Q: What does PBE0 give for orthorhombic rubidium potassium silver phosphide (RbKAgP) in Ama2?
A: The calculated band gap is 2.5 eV.

Task: estimate the r2SCAN result for hexagonal intermetallic WAl₅ in P6₃22.
Answer: calculated band gap 0.0 eV

Task: estimate the HSE06 result for Cs2CaMgSb2 in P-4m2.
Answer: calculated band gap 1.7 eV

Q: What does HSE06 give for Hf2Sn in I4/mmm?
A: The calculated band gap is 0.0 eV.

Task: estimate the PBEsol+D3(BJ) result for trigonal intermetallic Ag₂AuIn in P3m1.
Answer: calculated band gap 0.0 eV

Task: estimate the HSE06 result for cubic barium zirconate in Pm3̄m.
Answer: calculated band gap 4.7 eV
When it is measured, the band gap is 4.74 eV (cubic perovskite, UV-visible transmittance).

Task: estimate the PBEsol result for tetragonal yttrium cobalt ruthenium silicide (Y₂Co₃RuSi₄) in P4̄m2.
Answer: calculated band gap 0.0 eV

Task: estimate the LDA result for orthorhombic Al1 As1 P1 Tl1 in Pmm2.
Answer: calculated band gap 0.0 eV